| compound | space group | method | result | lab value |
|---|---|---|---|---|
| BaSr2MgSe4 | Cmcm | r²SCAN+rVV10 | C11 84.4 GPa; C12 31.8 GPa; C13 22.5 GPa; C22 69.5 GPa; C23 26.1 GPa; C33 68.3 GPa | - |
| CuInZrTe2Se | Cmcm | r²SCAN+rVV10 | C11 85.9 GPa; C12 25.9 GPa; C13 15.3 GPa; C22 62.0 GPa; C23 17.4 GPa; C33 114 GPa | - |
| WPd4Pt | P2/m | r2SCAN meta-GGA | C11 367 GPa; C12 167 GPa; C13 142 GPa; C22 373 GPa; C23 134 GPa; C33 384 GPa | - |
| Na2FeU2(C2O4)6·4H2O | P-1 | r²SCAN+U | C11 108 GPa; C12 16.1 GPa; C13 21.2 GPa; C22 89.9 GPa; C23 26.2 GPa; C33 68.8 GPa | - |
| IrAsSe | P213 | r2SCAN meta-GGA | C11 360 GPa; C12 71.3 GPa; C44 92.7 GPa | - |
| ScCuSi | P-62m | r2SCAN meta-GGA | C11 211 GPa; C12 60.7 GPa; C13 78.5 GPa; C33 227 GPa; C44 102 GPa | - |
| Mg2Cd2TeSe3 | C2 | r²SCAN+rVV10 | C46 -0.1 GPa | - |
| Zr3Ni8Zn | R3m | r2SCAN meta-GGA | C11 299 GPa; C12 132 GPa; C13 116 GPa; C33 306 GPa; C44 66.3 GPa; C14 -8.6 GPa | - |
| Ba2Cu2NiF12 | P-1 | r²SCAN+U | C45 -5.4 GPa; C46 1.5 GPa; C56 -3.8 GPa | - |
| Y4Ga2N | I4/mmm | r2SCAN meta-GGA | C11 170 GPa; C12 30.0 GPa; C13 46.6 GPa; C33 116 GPa; C44 28.3 GPa; C66 57.3 GPa | - |
| HgZnNiF6 | P-31c | r²SCAN+U | C11 139 GPa; C12 88.0 GPa; C13 75.6 GPa; C33 89.7 GPa; C44 26.4 GPa; C15 6.9 GPa | - |
| Sc3Mg2Pd2 | C2/m | r2SCAN meta-GGA | C44 35.7 GPa; C55 29.6 GPa; C66 40.7 GPa; C15 -3.6 GPa; C25 2.2 GPa; C35 14.2 GPa | - |
| FeRh6Al | C2/m | r2SCAN meta-GGA | C46 4.1 GPa | - |
| La2Au3ZnSi4 | P-4m2 | r2SCAN meta-GGA | C11 162 GPa; C12 74.0 GPa; C13 89.8 GPa; C33 159 GPa; C44 46.3 GPa; C66 47.3 GPa | - |
| Cs2Be2S3 | C2/c | r²SCAN+rVV10 | C11 43.8 GPa; C12 7.9 GPa; C13 14.3 GPa; C22 33.2 GPa; C23 14.4 GPa; C33 26.0 GPa | - |
| CaSF | I4/mmm | r2SCAN meta-GGA | C11 128 GPa; C12 38.1 GPa; C13 31.2 GPa; C33 140 GPa; C44 5.1 GPa; C66 40.7 GPa | - |
| Ba2Ca2Ga3 | C2/m | r2SCAN meta-GGA | C44 20.0 GPa; C55 11.5 GPa; C66 4.5 GPa; C15 2.3 GPa; C25 -5.5 GPa; C35 0.8 GPa | - |
| C34H42Cl2N2 | P-1 | r²SCAN+rVV10 | C45 0.4 GPa; C46 1.1 GPa; C56 0.1 GPa | - |
| RuO2 | Pa-3 | r2SCAN meta-GGA | C11 451 GPa; C12 175 GPa; C44 175 GPa | C44 = 144 GPa (Brillouin scattering) |
| Ti3N2 | R-3c | r2SCAN meta-GGA | C11 427 GPa; C12 157 GPa; C13 137 GPa; C33 451 GPa; C44 146 GPa; C14 -2.6 GPa | - |
| AgCrF6 | P-1 | r²SCAN+U+rVV10 | C24 7.4 GPa; C25 -13.6 GPa; C26 -1.7 GPa; C34 -12.3 GPa; C35 7.6 GPa; C36 -2.3 GPa | - |
| TaNbSe | P4/nmm | r²SCAN+rVV10 | C11 260 GPa; C12 110 GPa; C13 33.8 GPa; C33 73.4 GPa; C44 30.0 GPa; C66 115 GPa | - |
| La2(HPO3)3·2H2O | P-1 | r2SCAN meta-GGA | C11 56.3 GPa; C12 31.1 GPa; C13 32.5 GPa; C22 72.6 GPa; C23 38.2 GPa; C33 84.4 GPa | - |
| YHf2P3 | Immm | r2SCAN meta-GGA | C44 53.6 GPa; C55 137 GPa; C66 57.4 GPa | - |
| Ca2NiPtZn | Imm2 | r2SCAN meta-GGA | C11 134 GPa; C12 43.5 GPa; C13 77.2 GPa; C22 108 GPa; C23 44.0 GPa; C33 134 GPa | - |
| C36H30N4 | P-1 | r²SCAN+rVV10 | C45 1.1 GPa; C46 -0.1 GPa; C56 0.3 GPa | - |
| orthorhombic LaFeO3 | Pnma | r²SCAN+U | C11 251 GPa; C12 113 GPa; C13 125 GPa; C22 280 GPa; C23 138 GPa; C33 308 GPa | - |
| La2InSi2 | Pbam | r2SCAN meta-GGA | C11 84.3 GPa; C12 38.0 GPa; C13 48.2 GPa; C22 106 GPa; C23 54.0 GPa; C33 116 GPa | - |
| Zr(NH3)F4 | P-1 | r²SCAN+rVV10 | C44 30.6 GPa; C55 16.6 GPa; C66 29.1 GPa; C14 -1.7 GPa; C15 -0.2 GPa; C16 6.5 GPa | - |
| Mo4GaGeC2 | P-6m2 | r2SCAN meta-GGA | C11 318 GPa; C12 131 GPa; C13 179 GPa; C33 327 GPa; C44 127 GPa | - |
| LaY3Te4 | Cmmm | r²SCAN+rVV10 | C11 102 GPa; C12 15.6 GPa; C13 82.1 GPa; C22 169 GPa; C23 15.6 GPa; C33 101 GPa | - |
| Ni8ZnP2 | P-1 | r2SCAN meta-GGA | C45 -12.2 GPa; C46 5.3 GPa; C56 16.8 GPa | - |